Sr5La5CuNi4O20 (space group P1) / r²SCAN+U / average volume per atom 13.1 Å³ per atom
LiHf3As4 (space group No. 13) / DFT (r2SCAN) / average volume per atom 19.7 Å³ per atom
Sr16ScRh7Ta8O48 (space group No. 87) / r²SCANh / average volume per atom 12.5 Å³ per atom
Y4Mg3Rh2 (space group No. 10) / DFT (r2SCAN) / average volume per atom 24.8 Å³ per atom
BaRhAs (space group No. 198) / DFT (r2SCAN) / average volume per atom 24.9 Å³ per atom
SbS2 (space group C2/m) / r²SCAN+rVV10 / average volume per atom 23.9 Å³ per atom
Hf4BN2 (space group No. 12) / DFT (r2SCAN) / average volume per atom 14.0 Å³ per atom
Ba4TeSCl4 (space group No. 31), no spin / DFT (r2SCAN) / average volume per atom 34.5 Å³ per atom
CdIn2Se4 (space group No. 121) / DFT (r2SCAN) / average volume per atom 29.1 Å³ per atom
Rh5Ge3 (space group No. 55) / DFT (r2SCAN) / average volume per atom 14.2 Å³ per atom
TlScTe2 (space group R-3m) / DFT (r2SCAN) / average volume per atom 31.9 Å³ per atom
Sr3GaN3 (space group No. 176) / DFT (r2SCAN) / average volume per atom 19.2 Å³ per atom [experimental value: volume = 19.25 Å³/atom (235 K, diffraction)]
Fe3Al3Sn2 (space group No. 2) / DFT (r2SCAN) / average volume per atom 15.6 Å³ per atom
Ca7HgMo8O32 (space group No. 82) / r²SCANh / average volume per atom 12.9 Å³ per atom
Sr2Ti2O5 (space group No. 123) / DFT (r2SCAN) / average volume per atom 13.1 Å³ per atom
TiIr7N16 (space group No. 1) / DFT (r2SCAN) / average volume per atom 9.2 Å³ per atom
Hf2AgN (space group No. 63) / DFT (r2SCAN) / average volume per atom 15.7 Å³ per atom
Pr2Ti2O5S2 (space group No. 139) / hybrid DFT (HSE06) / average volume per atom 15.7 Å³ per atom
Bi2Os2O7 (space group No. 227) / DFT (r2SCAN) / average volume per atom 12.7 Å³ per atom
Er2Rh3Ge (space group No. 166) / DFT (r2SCAN) / average volume per atom 17.3 Å³ per atom
TeS2 (space group R-3m) / HSE06+D3 / average volume per atom 23.5 Å³ per atom
Mn3SnC (space group No. 221) / DFT (r2SCAN) / average volume per atom 13.8 Å³ per atom
BiGa2S4 (space group No. 126) / DFT (r2SCAN) / average volume per atom 24.9 Å³ per atom
spinel CdSc2Se4 / r²SCAN+rVV10 / average volume per atom 25.3 Å³ per atom